Computed values

According to HSE06@PBE, a sheet of Mo2SeS3 (+1.6% biaxial strain in its plane) has an electron affinity χ of 4.0 eV.
According to HSE06@PBE, a nanosheet of SnBiSbTe4 (+2% in-plane uniaxial strain perpendicular to the shortest lattice vector) has an electron affinity χ of 4.4 eV.
At the PW91 level, HfN (P63/mmc) (+0.5% equibiaxial strain in (0001)) (remark: doubtful: it includes the strain energy of another functional's geometry) shows a ΔE vs. the undeformed cell of -3.115 meV per atom.
According to GGA-PBEsol, a nanosheet of CdSeMoO6 (in-plane strain: -1.5%, biaxial) has an electron effective mass m* of 1.64 m0.
According to DFT-LDA, Ta2NbSi6 (C222) (-0.5% equibiaxial strain in (001)) has a calculated E_gap of 0.0 eV.
According to PBE0@PBE, Na2CO3 (C2/m) (+1.5% biaxial strain in the (001) plane) has a calculated E_gap of 6.4 eV.
According to GGA-PBEsol, BSbO4 (I41/amd) has a C13 of 161.0 GPa, a C33 of 576.6 GPa, a C44 of 130.4 GPa, a VRH Poisson's ratio of 0.263, a longitudinal wave speed cL in a polycrystal of 8.027 km s⁻¹ and an aggregate shear-wave velocity VS of 4.552 km s⁻¹.
According to WC, ScAl3O6 (Cm) (+1.2% equibiaxial strain in (100)) has a calculated lowest direct band-gap energy E_dir of 4.332 eV.
At the GGA-PBE level, Ru3Ni (Immm) (with the lattice vectors of Ru3Al) shows an average DOS within approximately ±0.2 eV of the Fermi level of 1.243 states/eV per atom and an average Fermi velocity of 3.029 10⁵ m/s.
At the WC level, CaPd2As2 (I4/mmm) shows a calculated E_gap of 0.0 eV. Measurements on it find a band gap of 0 eV (a metal, no gap).
According to r²SCAN, ZrO2 (I4/m) has a calculated E_gap of 4.5 eV. Experimentally, ZrO2 (phase not stated) has a band gap of 5.8 eV.
At the HSE06@PBE level, CaSnZr2O6 (P4/mmm) shows a calculated E_gap of 4.0 eV.
At the vdW-DF-cx level, ordered Sn0.5Ge0.5 (Pm) shows an average DOS within approximately ±0.4 eV of the Fermi level of 0.086 states/eV per atom.
At the AM05 level, SrAg2ZrSe4 (Cmm2) shows a hole conductivity effective mass (directional harmonic mean) of 0.485 m0.
According to GGA-PBEsol, Cu3Au3Sn2 (P-6m2) has an average DOS within approximately ±0.2 eV of the Fermi level of 0.268 states/eV per atom.
At the PBE+SOC level, Nb4VC2N3 (P-6m2) shows an average DOS within approximately ±0.2 eV of the Fermi level of 0.487 states/eV per atom.
According to SevenNet-l3i5 (machine-learned potential), HfZrVN3 (P3m1) has a formation enthalpy of -1.5 eV/atom.
At the MACE-MPA-0 (machine-learned potential) level, Ga2AlN2P (P3m1) shows a lowest optical-branch frequency at the BZ center (negative for an imaginary mode) of 57.75 cm-1.
At the GGA-PBE level, MgTiO3 (R3c) (with the lattice vectors of MgSiO3) shows a mean distance to the closest neighbouring atom of 1.828 Å and an average Ti-site bond length (6 nearest neighbors) of 1.906 Å.
According to rev-vdW-DF2, GeSi4C4Sn (P3m1) (at 4 GPa) has an average DOS within approximately ±0.2 eV of the Fermi level of 0.193 states/eV per atom.
At the r2SCAN+D3(BJ) level, Mo4S3Se4Te (Cm) (uniaxially strained by +1.6% along [010], zero transverse strain) shows a mean distance to the closest neighbouring atom of 2.472 Å, a d_min(Se–first shell) of 2.514 Å and a longest Se–neighbour distance in the first coordination sphere of 2.539 Å.
At the GGA-PBEsol level, Zr2CAl MAX phase (P63/mmc) shows an average DOS within approximately ±0.2 eV of the Fermi level of 0.342 states/eV per atom.
At the WC level, ordered AlAs0.5Sb0.5 (P3m1) shows a cell volume per atom of 26 Å³/atom.
At the GGA-PBE level, Bi2FeAlO6 (P4/mmm) shows a formation enthalpy of -1.5 eV/atom.
At the MEAM (force field) level, Ti (Im-3m) shows a structural energy difference ΔE relative to the fcc phase of -24.42 meV per atom.
At the PBE+D3(BJ) level, ZnO (P63/mmc) shows a density of 4.833 g/cm^3, a mean distance to the closest neighbouring atom of 1.888 Å, a lattice parameter along the a axis of 3.269 Å and a d_min(Zn–any atom) of 1.888 Å. In the lab, ZnO (zincite, P63mc) shows a density of 5.68 g/cm³ (specific gravity).
According to GGA-PBE, γ-TeO2 (P212121) has an electron effective mass m* of 0.71 m0.
At the GGA-PBEsol level, anti-Ruddlesden–Popper Ca4As2O (I4/mmm) (+2% uniaxial strain along [001]) shows a lattice parameter along the a axis of 4.493 Å, a lattice parameter c of 15.58 Å, a density of 3.444 g/cm^3, a mean distance to the closest neighbouring atom of 2.579 Å, a d_min(O–first shell) of 2.246 Å and a longest O–neighbour distance in the first coordination sphere of 2.246 Å. In the lab, unstrained Ca4As2O (I4/mmm) shows a = 4.537 Å.
According to optB86b-vdW, Ba (Fm-3m) has an average DOS within approximately ±0.4 eV of the Fermi level of 1.714 states/eV per atom, a ħω_p (directional average) of 2.913 eV, a direction-averaged ρλ of 20.21 10⁻¹⁶ Ω m² and an E − E_bcc of 18.96 meV per atom.
According to GGA-PBE, LaLuCO (R3m) (+3% uniaxial strain along [0001]) has a ΔE vs. the undeformed cell of 7.218 meV per atom and a uniaxial normal stress (compression negative) of 4.465 GPa.
At the GGA-PBEsol level, AlBN2 (P3m1) shows a hole conductivity effective mass (directional harmonic mean) of 0.838 m0.
According to GFN1-xTB (tight binding), ordered In0.75Ga0.25N (Pm) (+1.2% [010]/[100] shear strain) has a lowest optical-branch frequency at the BZ center (negative for an imaginary mode) of 67.38 cm-1.